Calculated properties

According to HSE, Mo2W2TiC5 in P3m1 (remark: doubtful: it includes the strain energy of another functional's geometry) has a ΔEf of -0.2 eV per atom. At the PET-MAD-S 1.6 (machine-learned potential) level, BaCu2Si in P63/mmc (remark: without LO-TO splitting) shows an ω_max(Γ) of 321 cm^-1. As measured, unstrained CsNO3 (P31) has a volume of 17.70 Å³/atom (diffraction). At the GGA-PBEsol level, CsNO3 in Pmmn (under biaxial strain of +1% in the (100) plane) shows an average volume per atom of 18 A^3/atom. According to PET-OMAD-S (machine-learned potential), RuPt in P4/mmm has a softest optical mode frequency at q = 0 (negative if unstable) of 163.0 cm^-1. At the LDA level, IrTaSi2 in Pmc21 shows a DOS near EF (about ±0.2 eV) of 0.321 states/eV per atom. According to PET-OMat-S+D3(BJ) (machine-learned potential), Zn2SSe in P-4m2 has a ΔE relative to P3m1 of -5.92 meV/atom. In the lab, Si (diamond cubic, Fd-3m) shows a highest zone-centre phonon of 520 cm⁻¹ (single crystal, micro-Raman). At the GGA-PBEsol level, Si in Ia-3 (remark: without LO-TO splitting) shows an ω_max(Γ) of 456 cm^-1. According to PET-OMat-S (machine-learned potential), Ti3Pt4 in I4/mmm has an elastic stiffness c44 of 76.95 GPa and a Voigt-Reuss-Hill Poisson ratio ν_VRH of 0.352. According to GGA-PBEsol, InPdTi4C2 in P-6m2 has an elastic stiffness c33 of 282.1 GPa, an elastic stiffness c44 of 51.45 GPa, a Voigt-Reuss-Hill Poisson ratio ν_VRH of 0.294, a vL (polycrystal) of 6.282 km/s, an aggregate shear-wave velocity VS of 3.393 km/s and an elastic-constant Debye temperature TD of 471.1 K. According to LDA, CuNi2 in P-3m1 has a net magnetic moment μ of 0.3 μ_B/atom. At the HSE level, beta1-V2H shows a DOS near EF (about ±0.2 eV) of 0.466 states/eV per atom and a mean Fermi velocity ⟨vF⟩ of 4.971 10⁵ m/s. At the r²SCAN level, LiBaN in I4mm shows a harmonic mean of the directional hole effective masses of 0.747 mₑ.